Simulation summary

Task: estimate the PBE+D3(BJ) result for SnO (Pmn21, No. 31) (-1% uniaxial strain along [001]).
Answer: cell volume per atom 18.6 Å³ per atom
In experiments on unstrained SnO (P4/nmm), the volume is 18.13 Å³/atom (296 K, diffraction).